Computed values

Task: estimate the PBEsol+D3(BJ) result for ZnGeCl6 in C2.
Answer: calculated VBM–CBM gap 2.43 eV

Q: What does PBE0@PBE give for the (110) facet of AlAs (6.1 Å thick film)?
A: The calculated VBM–CBM gap is 1.58 eV.
In the lab, bulk AlAs (zincblende, F-43m) shows a band gap of 2.15 eV (300 K, indirect).

Q: What does revTPSS give for YAl4N5 in I4/m?
A: The calculated VBM–CBM gap is 2.39 eV.

Task: estimate the DFT-PBE result for GeSi3O8 in C2.
Answer: calculated VBM–CBM gap 4.98 eV

Q: What does DFT-r2SCAN give for a freestanding sheet of PbBr2 in Cmce (3 monolayers)?
A: The calculated VBM–CBM gap is 3.03 eV.
Measurements on bulk PbBr2 (Pnma) find an optical gap of 3.93 eV (8 K, two-photon excitation spectroscopy).

Q: What does PBE+D3(BJ) give for fluorite CaF2?
A: The calculated VBM–CBM gap is 7.35 eV.
As measured, it has a band gap of 12.0 eV (298 K).

Task: estimate the DFT-PBEsol result for ordered Ge0.25Sn0.125Si0.625 in R3m.
Answer: calculated VBM–CBM gap 0.00 eV

Task: estimate the RPBE result for BaCa2As2 in Cmc21.
Answer: calculated VBM–CBM gap 0.72 eV

Q: What does HSE06@PBE give for ordered Sn0.5Ge0.5Se in P21/m?
A: The calculated VBM–CBM gap is 0.99 eV.

Task: estimate the PBE+rVV10L result for the (10-10) facet of MgAl in R-3m (8.8 Å thick film).
Answer: calculated VBM–CBM gap 0.00 eV
When bulk MgAl (phase not stated) is measured, the band gap is 0 eV (metallic, no gap).

Q: What does DFT (LDA) give for the (11-20) surface of hcp Cu in P63/mmc (7.7 Å film)?
A: The calculated VBM–CBM gap is 0.00 eV.
In the lab, bulk Cu (Fm-3m) shows a band gap of 0 eV (a metal, no gap).

Task: estimate the DFT-PBEsol result for the (100) facet of AgAl6 in C2/m (4.3 Å thick film).
Answer: calculated VBM–CBM gap 0.00 eV

Q: What does WC give for the (001) facet of NiSi in Pmmn (9.4 Å thick film)?
A: The calculated VBM–CBM gap is 0.00 eV.
Experimentally, bulk NiSi (Pnma) has a band gap of 0 eV (metallic, no gap).

Q: What does DFT-PBEsol give for ordered Hf0.2Zr0.6Ti0.2N in Imm2?
A: The calculated VBM–CBM gap is 0.00 eV.

Task: estimate the PBE+D3(BJ) result for MgZn2Si3N6 in Cm.
Answer: calculated VBM–CBM gap 1.02 eV

Q: What does SCAN give for SnSiS3 in R3c?
A: The calculated VBM–CBM gap is 0.92 eV.

Q: What does HSE06@PBE give for ordered Mg0.75Zn0.125Cd0.125S in P-1?
A: The calculated VBM–CBM gap is 2.66 eV.

Task: estimate the DFT-r2SCAN result for the (001) facet of tetragonal GeO2 (8.7 Å thick film).
Answer: calculated VBM–CBM gap 1.37 eV
Experiment gives bulk GeO2 (rutile, P42/mnm) a band gap of 4.68 eV (10 K, optical absorption).

Task: estimate the DFT-HSE06 result for the (100) facet of ordered SrHf0.5Zr0.5O3 in I4/m (5.7 Å thick film).
Answer: calculated VBM–CBM gap 4.93 eV

Q: What does DFT-PBEsol give for a freestanding sheet of PbGeSi6C6Sn2 in Pm (1L nanosheet)?
A: The calculated VBM–CBM gap is 0.00 eV.

Task: estimate the DFT-PBEsol result for the (0001) facet of CrSi2-type HfSn2 (5.1 Å thick film).
Answer: calculated VBM–CBM gap 0.00 eV

Q: What does DFT-r2SCAN give for a (100) surface slab of FeCoNi (~12 Å thick ({0001} of the parent hexagonal lattice), outermost Co replaced by Pt)?
A: The calculated VBM–CBM gap is 0.00 eV.

Task: estimate the DFT (LDA) result for a sheet of PbSe in Cmcm (2 layers).
Answer: calculated VBM–CBM gap 0.96 eV
Experiment gives bulk PbSe (Fm-3m) a band gap of 0.26 eV (295 K, optical absorption edge).

Q: What does DFT (LDA) give for the (001) facet of TiCoSi in Pnma (10.2 Å thick film)?
A: The calculated VBM–CBM gap is 0.00 eV.

Task: estimate the DFT-PBE result for the (11-20) facet of ordered Cd0.5Hg0.5Te in R3m (4.7 Å thick film).
Answer: calculated VBM–CBM gap 1.55 eV

Q: What does DFT-PBE give for the (111) surface of GdPt3 in Pm-3m (11.8 Å film)?
A: The calculated VBM–CBM gap is 0.00 eV.

Task: estimate the HSE06@PBE result for HfPtS4 in P2/m (remark: doubtful: the cell's symmetry or starting geometry may have kept it from a lower structure).
Answer: calculated VBM–CBM gap 1.34 eV

Q: What does DFT (LDA) give for the (11-20) facet of MgCd2PAs in P3m1 (4.2 Å thick film)?
A: The calculated VBM–CBM gap is 0.92 eV.

Q: What does HSEsol give for Mg6SiSn2 in Immm (remark: doubtful: the step to a band edge, which was taken from another method's bands, may not hold here)?
A: The calculated VBM–CBM gap is 0.40 eV.

Task: estimate the PBE0@PBE result for LiAgCl2 in R-3m.
Answer: calculated VBM–CBM gap 4.94 eV

Q: What does HSE06@PBE give for the (100) facet of Ga3P2As in I-4m2 (5.8 Å thick film)?
A: The calculated VBM–CBM gap is 0.80 eV.

Q: What does DFT-PBE give for ordered Si2.5Sn0.25Ge0.25C2 in P1?
A: The calculated VBM–CBM gap is 0.00 eV.